Simulation summary

crystal	space group	case	method	remark	result	experimental value
niningerite (magnesium sulphide)	-	-	r2SCAN0	-	E_form -1.7 eV per atom	formation enthalpy = -82.2 kcal/mol, or -1.78 eV/atom (marked doubtful in source)
orthorhombic SiSe2	Ibam	-	r2SCAN	-	a 6.247 Å; b-axis lattice constant 9.992 Å; c 5.876 Å	a = 5.998, b = 9.669, c = 5.851 Å (diffraction, on the paper's own axes)
D024 HfPd3	No. 194	-	r2SCAN	-	E_form -0.9 eV per atom	formation enthalpy = -354 kJ/mol
elpasolite cesium silver antimony chloride	-	geometry from r2SCAN plus rVV10 nonlocal correlation	TASK	-	calculated E_g (direct) 3.20 eV	-
L12 FeNi3	Pm-3m	-	vdW-DF3-opt2	-	net magnetic moment μ 1.2 μB per atom	saturation moment per atom = 1.22 μB (single crystal, 300 K, atomically ordered, volume magnetization)
K2NiF4-type strontium orthotitanate	-	-	B3LYP	the highest of several in any direction	longitudinal-optical (LO) phonon frequency at the Brillouin zone center 704 cm⁻¹	-
bismuth telluride iodide	No. 156	geometry from r2SCAN plus rVV10 nonlocal correlation	r2SCAN	-	ε_inf 10.5	electronic permittivity = 19 (in the basal plane)
monoclinic copper(II) oxide	No. 15	-	rev-vdW-DF2	-	spin moment per Cu atom 0.00 μ_B	ordered moment = 0.65 μB (for Cu)
C15 LuFe2	-	-	r2SCAN	-	a 7.239 Å	a = 7.217 Å (MgCu2 type)
cubic barium tin oxide	-	-	vdW-DF3-opt2	-	a 4.141 Å	a = 4.101 Å (cubic perovskite, powder, X-ray diffraction)
B2 TiOs	No. 221	-	revPBE+D3	-	V/N 14 Å^3/atom	volume = 14.61 Å³/atom (diffraction)
Ti2InC	P63/mmc	-	revPBE+D3	-	modulus of elasticity in shear (isotropic) 113 GPa; tensile modulus (isotropic) 270 GPa; ν (polycrystalline) 0.191; elastic tensor component C11 315 GPa; elastic tensor component C12 71.9 GPa; elastic tensor component C13 63.6 GPa	-
perovskite potassium trifluorozincate	No. 221	-	vdW-DF-cx	-	V/N 14 Å^3/atom	volume = 13.29 Å³/atom (diffraction)
full-Heusler Ru2VSi	-	-	PBEsol	in its own antiferromagnetic order	net magnetic moment μ 0.0 μB per atom	-
alpha-cadmium phosphide	No. 137	-	r2SCAN+rVV10	-	cohesive energy 2.34 eV per atom	-
LiGaO2	Pna21	-	BLYP	-	B_0 82 GPa	-
strontium peroxide	No. 139	-	B3LYP	-	V/N 14 Å^3/atom	volume = 13.76 Å³/atom (diffraction)
ThCr2Si2-type BaPd2As2	-	-	revPBE+D3	-	a 4.438 Å; c 10.295 Å	a = 4.489, c = 10.322 Å (ThCr2Si2-type tetragonal, single crystal, 300 K, powder X-ray diffraction)
rock-salt SrSe	Fm-3m	-	HSEsol	-	highest zone-centre mode frequency (LO/TO splitting included) 206 cm⁻¹; longitudinal-optical (LO) phonon frequency at the Brillouin zone center 206 cm⁻¹	zone-centre LO phonon = 201 cm⁻¹
C14 Laves phase TaFe2	-	-	AM05	-	V/N 12 Å^3/atom	-
ZnSc2S4	No. 227	-	r2SCAN	-	V/N 21 Å^3/atom	-
EuZn2P2	No. 164	-	HSE06	-	calculated band-gap energy 0.7 eV	-
2H-zinc sulphide	-	-	RPBE	-	calculated E_g (direct) 2.10 eV	band gap = 3.91 eV (2H, 2 K, gap at Gamma)
γ-CuTi-type TiAg	-	-	HSE06	-	E_form 0.0 eV per atom	formation enthalpy = -3.199 kJ/mol (powder, direct synthesis calorimetry)